Computed values

When cubic Au3 Mn1 in Pm-3m is calculated with PBEsol (remark: not the ground state), the electronic density of states near the Fermi level (within about 0.2 eV) is 0.589 states/eV per atom, the average Fermi velocity is 5.408 10⁵ m/s, the spin polarization ratio near the Fermi energy is -46.39 %, the Hill-averaged shear modulus GH is 26.27 GPa, the VRH-averaged elastic modulus E is 74.61 GPa and the elastic constant C11 is 177.9 GPa. When RbAgF6 in R-3m is calculated with HSE06 (remark: doubtful), the electron effective mass is 3.13 m_0. We ran LDA on Hf2VRu in P4/mmm (remark: not the ground state) and found that its net magnetization is 0.00 Bohr magnetons per atom. When tetragonal Cu1 Hf1 Pd2 in P4/mmm is calculated with PET-MAD-S 1.6 (machine-learned potential), the compression modulus is 158 GPa. We ran MACE-MPA-0 (machine-learned potential) on cubic Ir1 W3 in Pm-3n (remark: without LO-TO splitting) and found that its ω_max(Γ) is 156 cm-1. We ran r2SCAN on Ir5Ge in C2/m (remark: doubtful: it includes the strain energy of another functional's geometry) and found that its formation enthalpy is 0.08 eV per atom. When orthorhombic C3 Ti3 Zr1 in Cmcm (with the lattice vectors of Ti3VC3) is calculated with r2SCAN, the electronic density of states near the Fermi level (within about 0.4 eV) is 0.364 states/eV per atom, the Hill-averaged shear modulus GH is 163.4 GPa, the VRH-averaged elastic modulus E is 412.8 GPa, the Poisson's ratio (Voigt–Reuss–Hill average) is 0.263, the longitudinal wave velocity of the polycrystalline aggregate is 9.389 km s⁻¹ and the speed of sound (shear waves, polycrystal) is 5.321 km s⁻¹. When tetragonal germanium(II) selenide (GeSe) in I4/mmm is calculated with rev-vdW-DF2, the reflectance R at λ = 589 nm is 66.32 %, the refractive index at a wavelength of 589 nm is 4.220, the 589 nm extinction coefficient is 4.782, the refractive index at a wavelength of 193 nm is 1.144 and the 193 nm extinction coefficient is 1.093. In the lab, GeSe (Pnma) shows a refractive index of 4.25 (at 589 nm). We ran HSE06 on monoclinic Bi2 Mg1 O4 in C2/m (external pressure of 1.5 GPa) and found that its V/N is 14.2 Å3/atom. When monoclinic ordered GaSe0.5S0.5 in P2_1/m is calculated with HSE06+D3(BJ), the electron effective mass is 0.19 m_0. We ran LDA on tetragonal Hf5 Te4 in I4/m and found that its calculated bandgap is 0.00 eV. When monoclinic C4 Hf3 Sn1 in Pm is calculated with r2SCAN, the V/N is 13.9 Å3/atom. When cubic Hg1 Se2 in Fm-3m (with the lattice vectors of ZnSe2) is calculated with vdW-DF3-opt1, the electronic density of states near the Fermi level (within about 0.2 eV) is 0.686 states/eV per atom and the average Fermi velocity is 7.072 10⁵ m/s. When post-perovskite MgGeO3 in Cmcm (+1% biaxial strain in the (001) plane) is calculated with HSE06, the calculated minimum vertical band gap is 4.540 eV. Experimentally, unstrained MgGeO3 (Pbca) has an optical gap of 5.68 eV (polycrystal, 295 K, diffuse reflectance). We ran HSEsol on tetragonal Au1 Ni1 Pd1 Zn3 in I4/mmm ((110) biaxial strain, ε = +1.5%) and found that its calculated bandgap is 0.00 eV. When hexagonal S2 Se2 V1 Zr1 in P-6m2 is calculated with rVV10, the elastic constant C13 is 16.30 GPa, the elastic constant C33 is 49.15 GPa, the elastic constant C44 is 3.86 GPa, the largest atomic spin magnetic moment is 1.092 μ_B and the Poisson's ratio (Voigt–Reuss–Hill average) is 0.342.